1. calcium tin sulfide (CaSnS₃) (No. 62): PBEsol+D3(BJ) calculated E_g^dir 0.849 eV [experiment: CaSnS3 (orthorhombic, Pnma): band gap 1.72 eV (film)]
2. intermetallic MgZrIrIn (No. 216): DFT (r2SCAN) calculated E_g^dir 1.529 eV
3. CsN₃ (cesium azide) (No. 123): DD-RSH-CAM calculated E_g^dir 7.067 eV
4. As1 B1 Si2 (No. 122): B3PW91 calculated E_g^dir 1.091 eV
5. InAl2N3 (P3m1), +0.75% biaxial strain in the (10-10) plane: hybrid DFT (HSE06) calculated E_g^dir 2.051 eV
6. GeC (P42/mnm): PBEsol+D3 calculated E_g^dir 2.297 eV
7. ordered In₀.₅Ga₀.₅As₀.₂₅P₀.₇₅ (No. 156): CAM-B3LYP calculated E_g^dir 3.344 eV
8. Cu2 Ge1 Hg1 S1 Se1 Te2 (No. 8), uniaxial strain ε = -2.4% along [001]: hybrid DFT (HSE06) (remark: doubtful) calculated E_g^dir 0.513 eV
9. N1 O1 P1 Th2 (No. 156): hybrid DFT (HSE06) calculated E_g^dir 2.183 eV
10. Ac1 K2 Sb1 Te4 (No. 10): hybrid DFT (HSE06) calculated E_g^dir 1.883 eV
11. Ge1 S1 Sb2 Te3 (No. 160): HISS+SOC (remark: doubtful: the gap is so narrow that the bands may be crossed or inverted) calculated E_g^dir 0.132 eV
12. ZnTe (zinc telluride) (No. 216), +1.6% strain along the [111] axis, no transverse cell relaxation: hybrid DFT (HSE06) calculated E_g^dir 2.124 eV [experiment: unstrained ZnTe (F-43m): band gap 2.39 eV (2 K)]
13. ScTlTe3 (Cmc21), on the lattice of ScInTe3: r2SCAN+D3(BJ) (remark: doubtful: the gap is so narrow that the bands may be crossed or inverted) calculated E_g^dir 0.226 eV
14. cesium zinc scandium fluoride (CsZnScF₆) (No. 149): DSH calculated E_g^dir 12.30 eV
15. sodium indium telluride (NaInTe₂) (No. 122): TASK calculated E_g^dir 2.631 eV
16. Ga₂Te₅ (digallium pentatelluride) (No. 87), strained +1.2% in shear between [001] and [110]: DD-PBE0+SOC calculated E_g^dir 1.387 eV [experiment: Ga2Te5 (I4/m): smallest direct gap 1.36 eV (film, optical absorption corrected for scattering)]
17. scandium indium nitride (ScIn₅N₆) (No. 115): hybrid DFT (HSE06) calculated E_g^dir 1.101 eV
18. CsTaO3 (Pm-3m): GLLB-SC calculated E_g^dir 3.606 eV
19. AgAlSe₂ (silver aluminum selenide) (No. 84): RS-DDH calculated E_g^dir 4.160 eV [experiment: AgAlSe2 (chalcopyrite, I-42d): band gap 2.55 eV]
20. ScGaAlN3 (I4mm): rSCAN calculated E_g^dir 1.237 eV
21. ordered Cd₀.₂Hg₀.₆Zn₀.₂Se (No. 44), under 4 GPa pressure: r2SCAN+SOC (remark: doubtful: the gap is so narrow that the bands may be crossed or inverted) calculated E_g^dir 0.073 eV
22. 1T-titanium disulfide, uniaxial strain ε = +1% along [112̄0]: HSE12s calculated E_g^dir 1.258 eV
23. hafnium thorium chloride (HfThCl₈) (No. 119), +1% (110) biaxial strain: hybrid DFT (HSE06) calculated E_g^dir 4.713 eV
24. cadmium lithium vanadium oxide (CdLiVO₄) (No. 63), under 5 GPa pressure: PBE0-1/3 calculated E_g^dir 6.106 eV